compound; symmetry; system; functional; remark; volume per atom [Å³ per atom]; experiment
Pb2HfTiO6; Pmm2; -; PBE; -; 13.9; -
Ti4Pt3RuSi8; Pm; -; PBE; -; 15.7; -
Zr2TiPtSi4; Pm; under biaxial strain of +1% in the (001) plane; r2SCAN; -; 17.0; -
LiAgAu2I8; P-1; -; SevenNet-0+D3(BJ) (machine-learned potential); -; 32.0; -
ScCu2; I4/mmm; -; RPBE; -; 15.7; -
Cs2MnFeS4; Imm2; -; PET-OMat-S (machine-learned potential); not the ground state; 29.6; -
CoSn2; I4/mcm; -; PBE; -; 18.6; volume 18.42 Å³/atom (diffraction)
BiSn; Fm-3m; +1% uniaxial strain along [110]; PBE+D3(BJ); -; 31.4; -
BaI2; P-3m1; -; PET-MAD-S 1.6+D3(BJ) (machine-learned potential); -; 50.7; BaI2 (Pnma): volume 42.18 Å³/atom (diffraction)
SbVSe4; P63/mmc; under biaxial strain of -3.6% in the (0001) plane; PBE+D3(BJ); -; 21.3; -
Fe4CoPdNi2; P4/mmm; -; MACE-MPA-0 (machine-learned potential); doubtful: it relaxed to a cell whose proportions differ from the given one's by over 8%; 12.4; -
HfW2Ta3N6; Pmm2; -; MACE-MPA-0 (machine-learned potential); -; 10.9; -
Ca2SnPBr3; P4/mmm; -; r2SCAN; -; 29.6; -
CoPdSi2; P21; +2% biaxial strain in the (100) plane; PBEsol; -; 12.4; -
Sb2SSeTe; R3m; under biaxial strain of +0.75% in the (0001) plane; PBE+D3(BJ); -; 27.0; -
skutterudite LaRu4P12; -; -0.5% [001] uniaxial strain; r2SCAN; -; 15.5; -
BaSnGe3O9; P-6c2; at 4 GPa; PET-MAD-S 1.6 (machine-learned potential); -; 14.7; BaSnGe3O9 (P-6c2) at ambient pressure: volume 15.04 Å³/atom (diffraction)
ordered Sn0.25Ge0.25Si0.5O2; Pm; at 7.5 GPa; rigid-ion Morse (force field); -; 9.2; -
ReMoO6; P4mm; -; SevenNet-l3i5 (machine-learned potential); -; 14.0; -
PtPdSe4; P21/c; -; rev-vdW-DF2; -; 22.3; -
YTaO4; P-4m2; at 3 GPa; PW91; -; 11.4; YTaO4 (P2/c) at ambient pressure: volume 12.22 Å³/atom (diffraction)
ordered Mg0.5Zn0.5O; R-3m; under biaxial strain of -2% in the (0001) plane; PBE; -; 9.6; -
Cd3STe2; I-4m2; -; MACE-MPA-0 (machine-learned potential); -; 32.9; -
Au2CuSn; P3m1; at 8 GPa; r2SCAN; -; 17.1; -